Computed values

| crystal | space group | system | experimental value | method | V/N [Å³/atom] |
|---|---|---|---|---|---|
| ZnSiN2 | P3m1 | pressure: 3 GPa | - | PBEsol | 10 |
| AgZn3 | I4/mmm | - | - | N12 | 15 |
| HgZn3S3Te | R3m | uniaxial strain ∥ [1-100]: -1.6% | - | PET-MAD-S 1.6+D3(BJ) (machine-learned potential) | 22 |
| Zn2Hg4Se5Te | P3m1 | +1% (10-10) biaxial strain | - | PBEsol | 28 |
| Zn4SnSe5 | I4/mmm | - | - | r2SCAN+SOC | 21 |
| Cd6S4TeSe | Cm | - | - | PET-OMAD-S (machine-learned potential) | 27 |
| MgCuInTe3 | Cm | - | - | PBEsol | 31 |
| Ta2WNi | P4/mmm | - | - | HSE06 | 16 |
| Pd3Hg | I4/mmm | - | - | r2SCAN-L | 17 |
| Al4SiC4 | P6_3mc | uniaxial strain ∥ [1-100]: +1% | unstrained Al4SiC4 (P63mc): volume = 11.20 Å³/atom (298 K, diffraction) | PBE0 | 11 |
| La3As2O | Immm | - | - | HSE06 | 25 |
| Ir5Ni | P4/mmm | +2% (110) biaxial strain | - | BEEF-vdW | 14 |
| Fe3GaAl2 | P4/mmm | -2.4% (001) biaxial strain | - | AM05 | 11 |
| Ba2ZnIn | Fm-3m | - | - | r2SCAN | 37 |
| YHfN2 | R-3m | - | - | r2SCAN+D3(BJ)-ATM | 13 |
| MoAs2 | P-6m2 | - | MoAs2 (C2): volume = 16.77 Å³/atom (diffraction) | BEEF-vdW | 20 |
| ZrAuGe2 | P4/mmm | - | - | PET-MAD-S 1.6 (machine-learned potential) | 18 |
| Sr3InO | Pm-3m | - | - | BEEF-vdW | 29 |
| Na3Sr3AsSb2 | P-62m | pressure: 1.5 GPa | - | WC | 29 |
| SrMg2AuGa | I4mm | - | - | PET-OMAD-S (machine-learned potential) | 23 |
| SnWMoS6 | Cm | - | - | r2SCAN+rVV10 | 20 |
| Zn2SnO4 | Cmmm | - | - | HSE06 | 12 |
| Pt2AuZn | Pmm2 | - | - | SevenNet-0 (machine-learned potential) | 16 |
| K6O2S | P-31m | pressure: 6 GPa | - | SG4 | 23 |